Calculated properties

Formula, Symmetry, System, Theory, Remark, Result, expt.
MgLuNS, P4/mmm, -, PET-OMat-S+D3(BJ) (machine-learned potential), without LO-TO splitting, highest Γ-point phonon frequency 419 cm^-1, -
CsZn4P2As, P4/mmm, -, MACE-MPA-0 (machine-learned potential), -, atomic volume 23.0 Å^3/atom, -
purple plague (AuAl2), Fm-3m, -1% biaxial strain in the (111) plane, HSE06, -, frequency of the lowest Γ-point optical mode (negative values denote imaginary frequencies) 229.8 cm^-1, -
Sr3V2O8, R-3m, -, r²SCAN, -, frequency of the lowest Γ-point optical mode (negative values denote imaginary frequencies) -68.53 cm^-1; direction-averaged optical dielectric constant 3.590; directionally averaged long-wavelength refractive index 1.895; birefringence (ne − no) 0.012, -
anatase-type ZrO2, -, under biaxial strain of +1.2% in the (110) plane, HSE06, -, theoretical Eg 5.59 eV, unstrained ZrO2 (phase not stated): band gap 5.8 eV
ordered NbSe0.75S0.25, P-6m2, P = 5 GPa, GGA-PBEsol, -, theoretical Eg 0.00 eV, -
zincblende AlP, -, "+3% (111) biaxial strain, out-of-plane dimension fixed", r2SCAN0, -, theoretical smallest valence-to-conduction band gap at the same k-point 4.469 eV, "unstrained AlP (zincblende, F-43m): smallest direct gap 3.62 eV (298 K)"
HgZn2SeTe2, Imm2, uniaxially strained by +0.5% along [010], r²SCAN, -, frequency of the lowest Γ-point optical mode (negative values denote imaginary frequencies) 26.97 cm^-1, -
Rb3ScBr6, R-3, -, r²SCAN, doubtful, harmonic mean of the directional hole effective masses 4.589 m0, -
PS2, C2/m, -, rVV10, -, theoretical Eg 0.89 eV, -
In2Al4P3As3, P3m1, under biaxial strain of +1% in the (0001) plane, r²SCAN, -, frequency of the lowest Γ-point optical mode (negative values denote imaginary frequencies) 37.91 cm^-1, -
ZrSc2Pt3Pd3In3, Imm2, under biaxial strain of -2% in the (100) plane, r²SCAN, -, longest Pt–neighbour distance in the first coordination sphere 2.872 Å; out-of-plane strain normal to (100) 2.018 %, -
Ir2CoAl3, P4/mmm, -, r²SCAN, -, formation energy per atom -0.89 eV per atom, -
BeTe, F-43m, +1.12% shear strain between [110] and [001], r2SCAN0, -, theoretical Eg 3.53 eV, "unstrained BeTe (zincblende, F-43m): band gap 2.7 eV"
Pd2AgSn, P4/mmm, on the lattice of Au2AgSn, LDA, doubtful, avg. Fermi velocity vF 6.968 10⁵ m/s, -
MgZn2O3, P3m1, under biaxial strain of +3% in the (0001) plane, PET-OMAD-S+D3(BJ) (machine-learned potential), -, energy difference ΔE with respect to the unstrained lattice 15.48 meV/atom; mean in-plane stress (negative in compression) 7.048 GPa, -